Computed values

DFT-HSE06 run on RbScO2 [I-42d], (110) surface, 6.3 Å film finished: calculated smallest direct gap = 3.816 eV
HISS run on Bi2Mg2Ba [No. 139], (101) facet, 17.6 Å thin film finished: calculated smallest direct gap = 1.245 eV
DFT-HSE06 run on BaH2TeO2F4 [No. 31], (100) facet, 12.3 Å thin film finished: calculated smallest direct gap = 6.411 eV; vs experiment: bulk BaH2TeO2F4 (Pmn21): optical gap 5.9 eV
optB86b-vdW run on Hf3S2Se3Te [Cm], sheet, 1 layer finished: calculated smallest direct gap = 0.382 eV
HSEsol+SOC run on LaZnPO [P4/nmm], (101) surface, 7.3 Å film finished: calculated smallest direct gap = 1.940 eV; vs experiment: bulk LaZnPO (P4/nmm): band gap 1.5 eV (approximate)
HISS run on AgCdInS3 [Cm], (010) surface, 8.1 Å film finished: calculated smallest direct gap = 2.747 eV
DFT-HSE06 run on In2TeS [Pmn21] finished: calculated smallest direct gap = 1.709 eV, hole mass (harmonic mean over directions) = 0.436 m_e
DFT-HSE06 run on SnSe [No. 139], (110) facet, 12.1 Å thin film finished: calculated smallest direct gap = 0.781 eV; vs experiment: bulk SnSe (orthorhombic (GeS-type, Pnma)): smallest direct gap 1.07 eV (single crystal, 20 K, photoreflectance)
HSEsol run on K5AuI4 [I4/mmm] finished: calculated smallest direct gap = 3.582 eV, hole mass (harmonic mean over directions) = 4.771 m_e
DFT-HSE06 run on CoCl3 [No. 162], freestanding sheet, thickness of 4 layers finished: calculated smallest direct gap = 3.381 eV
DFT-HSE06 run on Zr2N2O [No. 139], (100) facet, 10.0 Å thin film finished: calculated smallest direct gap = 3.566 eV
HSE12 run on Ba2AlSiP [P21/m], (010) surface, 17.3 Å film finished: calculated smallest direct gap = 0.906 eV
DFT-PBEsol run on SrHSBr [No. 186], (11-20) facet, 4.7 Å thin film finished: calculated smallest direct gap = 3.657 eV
sX-LDA run on CsInBr2 [C2/c], (001) surface, 6.7 Å film finished: calculated smallest direct gap = 2.662 eV
DFT (LDA) run on AlAuS2 [No. 13], (110) facet, 9.4 Å thin film finished: calculated smallest direct gap = 1.409 eV
HISS+SOC run on Mg2Zn3Se2Te3 [R3m], (11-20) surface, 4.3 Å film finished: calculated smallest direct gap = 3.208 eV